Compound, Symmetry, System, Theory, Remark, Result, experimental value
ScGaN₂, No. 166, -, PBEsol, -, theoretical bandgap 1.4 eV, -
CuCo, No. 129, -, r2SCAN, -, magnetic moment per atom 0.9 Bohr magnetons per atom, -
InAsAlN₃, No. 4, -, PBEsol, -, average As-site bond length (4 nearest neighbors) 2.121 Å, -
alpha-MoO3, Pnma, -, PET-OMAD-S (machine-learned potential), doubtful: it includes the strain energy of another functional's geometry, E − E(P21/c) 43.12 meV per atom, -
goethite (HFeO₂), -, under biaxial strain of +1% in the (010) plane, WC, -, magnetic moment per atom 0.0 Bohr magnetons per atom, -
ZnMgO₂, No. 156, under biaxial strain of +0.8% in the (0001) plane, PBE, -, theoretical bandgap 1.4 eV, "Mg0.5Zn0.5O (alloy): band gap 4.5 eV (film, metastable solid solution)"
WMoPb₂O₈, No. 82, uniaxially strained by -1% along [110], PBEsol, doubtful, average electron effective mass 1.10 m0, -
perovskite strontium stannate, No. 62, under an applied pressure of 2.5 GPa, PET-MAD-S 1.6 (machine-learned potential), -, cell volume per atom 13 Å3/atom, SrSnO3 (Pnma) at ambient pressure: volume 13.07 Å³/atom (diffraction)
MgNa₂Se₂, No. 72, uniaxially strained by +1.2% along [001], LAK, doubtful, hole conductivity effective mass (directional harmonic mean) 0.723 m0, -
rhombohedral double perovskite TaBiBa₂O₆, -, under biaxial strain of -2% in the (0001) plane, PBE, -, a 6.025 Å; c 15.18 Å; density ρ 7.939 g/cm^3; mean nearest-neighbour (NN) spacing 2.179 Å; shortest O–X distance (X in the first shell) 2.005 Å; first-shell O bond distance (max.) 2.005 Å, -
SnAuAg₂, No. 6, -, PBE, -, density of states within about 0.2 eV of the Fermi energy 0.286 states/eV per atom, -
FeB-type titanium monosilicide, -, uniaxially strained by +1.6% along [010], PET-OMat-S (machine-learned potential), -, cell volume per atom 15 Å3/atom, -
K2Ge2Si2O7, P-3m1, -, PBE, -, hole conductivity effective mass (directional harmonic mean) 2.496 m0, -
Ga₂YLuO₆, No. 44, -, PBEsol, -, average electron effective mass 0.41 m0, -
NaCl-type molybdenum mononitride, -, -, SevenNet-0 (machine-learned potential), -, E_f -0.2 eV per atom, "MoN (phase not stated): formation enthalpy -70 kJ/mol, or -0.363 eV/atom"
Ba3TiO5, I4/mcm, at 4 GPa, PBE, -, relative volume variation -5.203 %, -